crystal & space group & lab value & theory & result \\
\hline
C15 TaCo2 & Fd-3m & a = 6.72 Å (MgCu2 type (C15)) & r²SCAN+rVV10 & lattice parameter a 6.733 Å \\
cadmium arsenide & I4₁/acd & a = 12.67, c = 25.48 Å (α, body-centered tetragonal, single crystal, X-ray Weissenberg photographs) & BEEF-vdW & lattice parameter a 12.994 Å; cell length c 26.197 Å \\
mercury(I) fluoride & I4/mmm & a = 3.66, c = 10.9 Å (calomel type (D3_1)) & r²SCAN-L & lattice parameter a 3.708 Å; cell length c 11.029 Å \\
ScNi2 & Fd-3m & a = 6.906 Å (diffraction) & AM05 & lattice parameter a 6.814 Å \\
c-hafnium(IV) nitride & - & a = 6.701 Å (powder X-ray diffraction) & optB86b-vdW & lattice parameter a 6.685 Å \\
orthorhombic SrPbO3 & Pnma & a = 5.954 Å (powder, diffraction, on the paper's own axes) & PBE0 & lattice parameter a 5.975 Å; lattice parameter b 8.322 Å; cell length c 5.850 Å \\
cadmium tetraphosphide & P2₁/c & a = 5.27, b = 5.19, c = 7.66 Å (X-ray diffraction, on the paper's own axes) & OFR2 & lattice parameter a 5.249 Å; lattice parameter b 5.146 Å; cell length c 7.626 Å; unit cell parameter beta 99.18 deg \\
K₄Ge(P₂S₆)₂ & C2/c & - & HSE06 & lattice parameter a 12.688 Å; lattice parameter b 8.122 Å; cell length c 23.596 Å; unit cell parameter beta 101.63 deg \\